Calculated properties

formula & space group & case & functional & remark & result & experimental value \\
\hline
rock-salt YBi & Fm-3m & (001) surface, 15.8 Å film & r²SCAN+rVV10 & - & E_vac − E_F 4.04 eV & - \\
CuCrS2 (copper chromium disulfide) & R3m, no. 160 & - & DFT (PBE) & - & maximum local spin moment 3.037 μB & ordered moment 2.37 μB (for Cr, by neutron diffraction) \\
MnNiCl2Br2 & C2/m, no. 12 & - & rVV10 & - & magnetic moment 1.17 μ_B/atom & - \\
indium aluminum nitride (InAlN2) & Cm, no. 8 & neutral indium self-interstitial, calculated in a cell of 36 atoms & HSE06+D4 & doubtful & net spin magnetic moment per cell 0.500 μB; maximum local spin moment 0.042 μB & - \\
SnSi5C6 & C2, no. 5 & - & HSE06@PBE & - & theoretical width of the largest electronic gap close to E_F 2.264 eV; theoretical energy of the lowest unoccupied state relative to the highest occupied state 2.264 eV & - \\
Zn3CdCl6Br2 & P3m1, no. 156 & - & PBE+D3(BJ) & - & ρ_calc 4.065 g/cm^3; avg. NN distance r_NN 2.548 Å; cell parameter a 3.673 Å; lattice parameter c 23.82 Å; average distance d_avg from Cd to the 6 nearest atoms 2.621 Å; average distance d_avg from Zn to the 6 nearest atoms 2.536 Å & - \\
Zn5S4Se & Cm, no. 8 & gold substitutional on zinc (site 4 of 5), 1-in-15 replacement & PET-OMat-S (machine-learned potential) & - & substitution energy E_sub 2.32 eV & - \\
indium gallium aluminum antimonide (InGaAlSb3) & P3m1, no. 156 & - & DFT (PBEsol) & - & bulk modulus 49 GPa & - \\
Ti3Co3Ge2Si & P3, no. 143 & - & DFT-LDA & - & D(E) averaged from about 0.4 eV below to about 0.4 eV above E_F 0.778 states/eV per atom & - \\
copper zinc sulfide (CuZnS2) & P3m1, no. 156 & (0001) biaxial strain, ε_∥ = +2% & DFT (PBEsol) & - & D(E) averaged from about 0.4 eV below to about 0.4 eV above E_F 0.514 states/eV per atom & - \\
Ga2TeSe & P3m1, no. 156 & freestanding sheet, 2-layer-thick film & DFT-LDA & - & theoretical energy band gap 0.82 eV & GaTe0.5Se0.5 (alloy, monoclinic, C2/m): band gap 1.8 eV (nanostructure, photoluminescence) \\
Ag3PS4 (silver thiophosphate) & Pmn21, no. 31 & - & r2SCAN meta-GGA & - & theoretical energy band gap 1.59 eV & optical gap 2.43 eV (at room temperature, by diffuse reflectance) \\
indium aluminum phosphide (In5AlP6) & Pmm2, no. 25 & - & PBE0@PBE & - & theoretical energy band gap 2.32 eV & - \\
SbAsP2 & P1, no. 1 & freestanding sheet, 2-layer-thick film & PBE+D3 & doubtful & CBM depth below vacuum 3.67 eV & - \\
KO3Br & R3m, no. 160 & (11-20) face, thickness t = 12.1 Å & DFT (PBEsol) & - & E_vac − E_VBM 6.51 eV & - \\
WSi3C4 & P3m1, no. 156 & - & DFT (PBE) & - & bulk modulus 220 GPa & - \\
niobium tungsten molybdenum silicide (NbWMoSi6) & Fmm2, no. 42 & (100) face, thickness t = 9.1 Å & DFT (PBEsol) & - & E_vac − E_F 4.20 eV & - \\
InAlB2Sb4 & Cm, no. 8 & (010) face, thickness t = 8.1 Å & DFT (PBEsol) & - & avg. NN distance r_NN 2.381 Å; slab thickness d between the centres of the outermost atoms 7.473 Å; separation of the closest pair of atoms 2.244 Å & - \\
IrO2 & P42/mnm & neutral O vacancy, 24-atom cell, O-rich & MACE-MPA-0 (machine-learned potential) & - & defect formation energy 3.86 eV & - \\
HfGeO4 (hafnium germanate) & P21/c, no. 14 & - & DFT (PBEsol) & - & orientationally averaged electronic relative permittivity ε_r,∞ 4.743; directionally averaged long-wavelength refractive index 2.178 & - \\
ScS & - & (110) film, about 9 Å thick & DFT (PBEsol) & - & D(E) averaged from about 0.2 eV below to about 0.2 eV above E_F 0.713 states/eV per atom & - \\
litharge (lead(II) oxide) & - & - & PBE0@PBE & - & theoretical energy band gap 2.70 eV & band gap 1.9 eV (litharge (α, tetragonal)) \\
palladium gallium arsenide (Pd5GaAs) & P4/mmm, no. 123 & zinc substitutional on gallium, 1-in-4 replacement & PET-OMAD-S (machine-learned potential) & - & substitution energy E_sub 0.55 eV & - \\
3R-zirconium dichloride & - & freestanding sheet, 5-layer-thick film & PET-OMat-S+D3(BJ) (machine-learned potential) & - & cleavage energy E_cl 0.33 J/m^2 & - \\
rhenium antimonide (ReSb4) & P-1, no. 2 & (010) face, thickness t = 19.4 Å & DFT (PBEsol) & - & E_vac − E_F 4.52 eV & - \\
Rb2Sn2O3 & R-3m & - & SCAN & - & average volume per atom 23.1 Å³/atom & volume 23.07 Å³/atom (diffraction) \\
Sc2SeS2 & - & freestanding sheet & DFT (PBE) & doubtful & CBM depth below vacuum 5.18 eV & - \\
TiO2 (titanium dioxide) & P6222, no. 180 & (10-11) face, thickness t = 3.9 Å & r2SCAN meta-GGA & - & surface energy γ 0.59 J/m^2 & TiO2 (rutile, P42/mnm): mean surface energy 2.2 J/m² (surface enthalpy) \\
HfZrSe4 & I-4m2 & (100) surface, 7.9 Å film & HSE06 hybrid DFT & - & theoretical energy band gap 1.09 eV & - \\
tetragonal germanium dioxide & - & (100) face, thickness t = 11.2 Å & PBE+D3(BJ) & - & CBM depth below vacuum 6.52 eV & - \\
TiVO4 & P-421m & - & r2SCAN meta-GGA & - & D(E) averaged from about 0.4 eV below to about 0.4 eV above E_F 0.351 states/eV per atom; spin polarization ratio near the Fermi energy 99.56 %; maximum local spin moment 1.022 μB & - \\
Co2P (dicobalt phosphide) & Pnma, no. 62 & (010) face, thickness t = 3.5 Å & DFT (PBEsol) & - & avg. NN distance r_NN 2.162 Å; slab thickness d between the centres of the outermost atoms 1.831 Å; separation of the closest pair of atoms 2.150 Å & - \\